DFT results

GFN1-xTB (tight binding) run on aluminum arsenide AlAs, -1.6% biaxial strain in the (110) plane finished: mean atomic volume = 21.3 A^3/atom; vs observed: unstrained AlAs (F-43m): volume = 22.67 Å³/atom (diffraction)
PBEsol run on tetragonal ordered Cs0.5Rb0.5Br (No. 123) finished: mean atomic volume = 43.6 A^3/atom